Computed values

Within DFT (r2SCAN), Sc4IrZn3 (space group P4/mmm) is found to have a site moments (Ir) of 0.09 μB.

LaNiPtAl2 (space group P4/nmm) was studied in DFT (r2SCAN), where its field gradient Vzz (La) equals 5.37 ×10²¹ V/m², its field gradient's asymmetry (La) equals 0.00, its quadrupole coupling size (La) equals 26.7 MHz, its highest NQR line (La) equals 5.73 MHz, its field gradient Vzz (Ni) equals 3.72 ×10²¹ V/m² and its field gradient's asymmetry (Ni) equals 0.00.

Within DFT (r2SCAN), ordered Co3Ge0.5Si0.5 (space group P4/mmm) is found to have a magnetisation of 1.18 T and a spin polarisation at Fermi level of -29 %.

Y4Au2Zn (space group R-3m) was studied in DFT (r2SCAN), where its elastic constant (C11) equals 112 GPa, its elastic constant (C12) equals 54.7 GPa, its elastic constant (C13) equals 48.6 GPa, its elastic constant (C33) equals 100 GPa, its elastic constant (C44) equals 35.5 GPa and its elastic constant (C14) equals 5.7 GPa.

KGdHgTe3 (space group Cmcm) was studied in r2SCAN+rVV10, where its electron mass (along a) equals 0.19 m_e, its electron mass (along c) equals 0.36 m_e and its electron mass (along b) equals 0.43 m_e.

Within r2SCAN+rVV10, ZnGa3Sb4 (space group I-42m) is found to have an interband ε2 (3 eV) of 10 and an interband ε2 (5 eV) of 11.

Li2TlReCl8 (space group P-1) was studied in hybrid DFT (HSE06), where its calculated least direct gap equals 1.39 eV.

FePt2Zn (space group P4/mmm) was studied in DFT (r2SCAN), where its volume equals 14.0 Å³ per atom.

Within DFT (r2SCAN), LaAu2Al (space group Pnma) is found to have a colour CIELAB (L*) of 80, a colour CIELAB (a*) of -2, a colour CIELAB (b*) of 4 and a colour CIELAB (C*) of 5.

Within r2SCAN+rVV10, C14H18Cl2N6O6Pd (space group P-1) is found to have a volume of 10.1 Å³ per atom. When it is measured, the volume is 10.84 Å³/atom (233 K, diffraction).

Within DFT (r2SCAN), AgInW2O8 (space group C2/c) is found to have a mean Bader charge (Ag) of 0.80 e, a mean Bader charge (In) of 2.08 e, a mean Bader charge (W) of 3.10 e and a mean Bader charge (O) of -1.13 e.

Ta2NbPd8 (space group C2/m) was studied in DFT (r2SCAN), where its absorption of a small sphere in water (400 to 700 nm) equals 9.4 μm²/μm³ and its absorption of a small sphere in water (700 to 1350 nm) equals 3.9 μm²/μm³.